Calculated properties

We ran r2SCAN+U on Sr2Co2O5 (Ima2) and found that its D_calc is 5.24 g cm⁻³ and its energy relative to the most stable decomposition products is 8 meV/atom.

We ran DFT-r2SCAN on NaPbFe2O6 (P1) (remark: the magnetic order is undecided) and found that its highest magnetic moment on any atom is 3.60 μB and its saturation magnetic polarisation Js is 0.00 T.

We ran DFT-r2SCAN on VReB2 (Amm2) and found that its ΔHf is -0.62 eV atom⁻¹.

When Y3Cu2Zn2P5 (R3m) is calculated with DFT-r2SCAN, the D_calc is 5.07 g cm⁻³, the energy relative to the most stable decomposition products is 1 meV/atom, the cohesive energy is 4.41 eV atom⁻¹ and the total DOS at the Fermi energy is 0.06 per eV per atom.

When NaLiSnS3 (Cc) is calculated with DFT-HSE06, the theoretical E_gap is 3.15 eV.

We ran r2SCAN+rVV10 on KYF4 (P4/mmm) and found that its average volume per atom is 14.9 Å^3/atom. Experiment gives KYF4 (P32) a volume of 15.83 Å³/atom (293 K, diffraction).

We ran r2SCAN+U on rhombohedral CoZrF6 (R-3) and found that its average volume per atom is 15.1 Å^3/atom. In the lab, it shows a volume of 15.07 Å³/atom (diffraction).

We ran DFT-PBE on NaF (P63/mmc) and found that its net magnetic moment μ is 0.00 μ_B/atom.

We ran DFT-PBE on LiCuMn3O12 (P1) and found that its D_calc is 2.36 g cm⁻³, its energy relative to the most stable decomposition products is -12 meV/atom and its cohesive energy is 4.40 eV atom⁻¹.

We ran DFT-r2SCAN on Ni4Co3MnO8 (R-3m) and found that its net magnetic moment μ is 0.38 μ_B/atom.

When covellite CuS is calculated with DFT-PBE, the D_calc is 4.60 g cm⁻³, the energy relative to the most stable decomposition products is -25 meV/atom, the cohesive energy is 3.49 eV atom⁻¹ and the total DOS at the Fermi energy is 0.30 per eV per atom. When CuS (P63/mmc) is measured, the density is 4.6 g/cm³ (covellite) and the cohesive energy is 668 kJ/mol (heats of formation).

When TaMoTe2Se2 (P-6m2) is calculated with r2SCAN+rVV10, the highest magnetic moment on any atom is 0.38 μB, the saturation magnetic polarisation Js is 0.06 T, the magnitude of the spin polarization at the Fermi level is 38 % and the E(lowest non-FM order) − E(FM) is 0.0 meV per magnetic atom.

We ran DFT-PBE on CsSn2IrS6 (P-31m) and found that its ΔHf is -0.69 eV atom⁻¹.

When SrZnBr4 (I41/amd) is calculated with r2SCAN+rVV10, the net magnetic moment μ is 0.00 μ_B/atom.

We ran DFT-r2SCAN on Sm2Co9Ga8 (R-3m) (remark: 4f moments left out) and found that its highest magnetic moment on any atom is 1.75 μB, its saturation magnetic polarisation Js is 0.00 T, its magnitude of the spin polarization at the Fermi level is 0.0 % and its E(lowest non-FM order) − E(FM) is -8 meV per magnetic atom.

We ran r2SCAN+rVV10 on TlInGe2Se6 (P1) and found that its D_calc is 5.57 g cm⁻³, its energy relative to the most stable decomposition products is -13 meV/atom and its cohesive energy is 3.39 eV atom⁻¹.

When Ba2MnFeO6 (R-3m) is calculated with PBE+U, the net magnetic moment μ is 0.40 μ_B/atom.

When Rb2NbSCl5 (P4mm) is calculated with r2SCANh, the ΔHf is -1.76 eV atom⁻¹.

When Fe2Cr3O8 (C2/m) is calculated with DFT-HSE06, the highest magnetic moment on any atom is 3.77 μB, the saturation magnetic polarisation Js is 0.16 T and the E(lowest non-FM order) − E(FM) is -87 meV per magnetic atom.

We ran DFT-PBE on Rb2Ti2O5 (C2/m) and found that its average volume per atom is 18.6 Å^3/atom.

When CoNi2Cu (P4/mmm) is calculated with DFT-r2SCAN, the average volume per atom is 10.8 Å^3/atom.

When Ni3SeO8 (R-3m) is calculated with r2SCAN+rVV10 (remark: the magnetic order is undecided), the highest magnetic moment on any atom is 0.77 μB, the saturation magnetic polarisation Js is 0.03 T, the magnitude of the spin polarization at the Fermi level is 38 % and the E(lowest non-FM order) − E(FM) is -3 meV per magnetic atom.

When ordered Hf0.5Ti0.5Ru (P4/mmm) is calculated with DFT-r2SCAN, the ΔHf is -0.82 eV atom⁻¹.

When Mg3Ni2F12 (Cmmm) is calculated with r2SCAN+U, the highest magnetic moment on any atom is 0.92 μB, the saturation magnetic polarisation Js is 0.00 T and the E(lowest non-FM order) − E(FM) is -1 meV per magnetic atom.